DFT results

- Mo (space group Im-3m), at 5 GPa: PBEsol second-order elastic constant C44 112.2 GPa, Poisson's ratio (Hill) 0.310, polycrystalline longitudinal sound velocity 6.713 km s⁻¹, aggregate shear-wave velocity VS 3.523 km s⁻¹, elastic Debye temperature θD 475.4 K [experiment: Mo (Im-3m) at ambient pressure: transverse speed of sound = 3350 m/s (298 K), Debye temperature = 450 K (low-temperature value); Mo (bcc, Im-3m) at ambient pressure: C44 = 110 GPa (single crystal, 298 K), Poisson's ratio = 0.293 (298 K), longitudinal speed of sound = 6250 m/s]
- rutile-type SiO2: PET-OMAD-S (machine-learned potential) second-order elastic constant C44 236.2 GPa, maximum phonon frequency at Γ (simulation cell) 910.7 cm-1, Poisson's ratio (Hill) 0.208, polycrystalline longitudinal sound velocity 11.43 km s⁻¹, aggregate shear-wave velocity VS 6.942 km s⁻¹, elastic Debye temperature θD 1148 K [experiment: C44 = 252 GPa (stishovite (rutile structure), 298 K), Poisson's ratio = 0.217 (single crystal, Hill average of measured single-crystal constants), longitudinal speed of sound = 11.7 km/s (stishovite, 298 K, isotropic average from elastic moduli), transverse speed of sound = 7.17 km/s (at room temperature, by ultrasonic measurement, on a sintered polycrystal), Debye temperature = 1152 K (stishovite, 298 K)]